GGA-PBEsol predicts that Y₂ScGaN₄ (Pmm2, no. 25) has a theoretical energy gap of 0.49 eV.
PBEsol+D3(BJ) predicts that AgBC4N4 (P-43m) has a theoretical energy gap of 4.15 eV.
GGA-PBEsol predicts that Cd₂SbPO₆ (Cmcm, no. 63) has a theoretical energy gap of 2.75 eV.
GW (G₀W₀@PBEsol) predicts that GaAl4BP6 (Cm) (+3% uniaxial strain along [010]) has a theoretical energy gap of 1.70 eV.
GGA-PBEsol predicts that BeMnS2 (I-42d) (at 1.5 GPa) has a theoretical energy gap of 1.60 eV.
HISS gives UMn₂Ge₂ (I4/mmm, no. 139) (+3.6% biaxial strain in the (001) plane) a theoretical energy gap of 0.00 eV. Experiment gives unstrained UMn2Ge2 (I4/mmm) a band gap of 0 eV (a metal, no gap).
GGA-PBEsol predicts that Mg₃Lu₄Ga (P4/mmm, no. 123) has a theoretical energy gap of 0.00 eV.
GLLB-SC predicts that As2SO2 (C2) (+4.5% biaxial strain in the (001) plane) has a theoretical energy gap of 4.29 eV.
SCAN gives dihafnium silicide (I4/mcm, no. 140) (+3% uniaxial strain along [100]) a theoretical energy gap of 0.00 eV.
PBEsol+D3(BJ) predicts that SiN (Pnnm) (at 8 GPa) has a theoretical energy gap of 1.63 eV.
GGA-PBEsol predicts that Co₂Cu₄AgNi (Pmm2, no. 25) has a theoretical energy gap of 0.00 eV.
LDA gives Ta3ReS8 (P-6m2) (+4.5% biaxial strain in the (0001) plane) a theoretical energy gap of 0.00 eV.
vdW-DF3-opt2 gives Ba₂AlGaSn₂H₂ (P3m1, no. 156) a theoretical energy gap of 0.33 eV.
r²SCAN predicts that CoNiAgSb₄ (C2/m, no. 12) (-0.5% biaxial strain in the (010) plane) has a theoretical energy gap of 0.00 eV.
HSE gives MgLa₂Cu₃Al₄ (P-4m2, no. 115) (-3.6% biaxial strain in the (100) plane, other dimensions held) a theoretical energy gap of 0.00 eV.
LDA gives wurtzite-derived beta-copper(I) gallium oxide (-1.6% uniaxial strain along [001]) (remark: doubtful: the gap is so narrow that the bands may be crossed or inverted) a theoretical energy gap of 0.13 eV. When unstrained CuGaO2 (Pna21) is measured, the band gap is 1.47 eV (powder, diffuse reflectance absorption edge).